First-principles data

cubic potassium tantalate, (001)-plane biaxial strain: -1.2% / PBE / m<sub>e</sub>*: 0.39 m_0; vs measured: unstrained KTaO3 (perovskite, Pm-3m): electron mass = 0.8 m_e (density-of-states, Seebeck coefficient)
cubic boron phosphide, (001)-plane biaxial strain: +1.2% / WC / m<sub>e</sub>*: 0.30 m_0; vs measured: unstrained BP (zincblende, F-43m): electron mass = 0.67 m_e (300 K)
ScInN2 [R-3m] / PBE / m<sub>e</sub>*: 0.72 m_0
C<sub>2</sub>SiTi [No. 115] / PBE / m<sub>e</sub>*: 0.46 m_0
zincblende zinc sulfide [No. 216], 7.5 GPa / revPBE+D3(BJ) / m<sub>e</sub>*: 0.20 m_0; vs measured: ZnS (zincblende, F-43m) at ambient pressure: electron mass = 0.34 m_e (average mass at zone centre)
AlB<sub>2</sub>N<sub>2</sub>P [No. 119] / PBE / m<sub>e</sub>*: 0.36 m_0
cubic zinc telluride / rSCAN / m<sub>e</sub>*: 0.11 m_0; vs measured: electron mass = 0.13 m_e
AlAs<sub>3</sub>In<sub>2</sub> [No. 119] / PBEsol (remark: doubtful: the gap is so narrow that the bands may be inverted) / m<sub>e</sub>*: 0.02 m_0
ordered Cd<sub>0.5</sub>Zn<sub>0.5</sub>S [No. 115] / PBEsol / m<sub>e</sub>*: 0.14 m_0
BrLiO<sub>3</sub> [No. 160] / PBE+D3 / m<sub>e</sub>*: 1.75 m_0
ordered Ge<sub>0.5</sub>Si<sub>0.5</sub>O<sub>2</sub> [No. 82] / r2SCAN / m<sub>e</sub>*: 0.54 m_0
omeiite (As<sub>2</sub>Os) / LDA (remark: doubtful) / m<sub>e</sub>*: 0.29 m_0
chalcopyrite-type zinc germanium phosphide / revTPSS / m<sub>e</sub>*: 0.34 m_0
BeS<sub>2</sub>Zn [No. 156], under uniaxial strain of +3% in the [0001] direction, other dimensions fixed / PBEsol (remark: doubtful) / m<sub>e</sub>*: 0.24 m_0
C<sub>3</sub>Si<sub>2</sub>Ti [No. 119], (001)-plane biaxial strain: +3% / PBE / m<sub>e</sub>*: 0.31 m_0
w-BN [P63mc], +1.6% biaxial strain in the (11-20) plane / mBJ / m<sub>e</sub>*: 0.44 m_0
AgCNO [No. 160] / PBE / m<sub>e</sub>*: 0.75 m_0
AgO<sub>2</sub>Sc [No. 194] / optB88-vdW / m<sub>e</sub>*: 0.60 m_0
half-Heusler HfNiSi / vdW-DF-cx / m<sub>e</sub>*: 0.64 m_0
CdMgS<sub>3</sub>Zn [No. 156] / PBEsol / m<sub>e</sub>*: 0.18 m_0
HfPtSi [No. 216] / vdW-DF-cx / m<sub>e</sub>*: 1.02 m_0
AlGa<sub>2</sub>PSb<sub>2</sub> [No. 119], lattice fixed to that of Ga<sub>2</sub>AlPAs<sub>2</sub> / PBE+D2 (remark: doubtful) / m<sub>e</sub>*: 0.31 m_0
AlB<sub>2</sub>N<sub>3</sub> [No. 119] / PBEsol+D3(BJ) / m<sub>e</sub>*: 0.43 m_0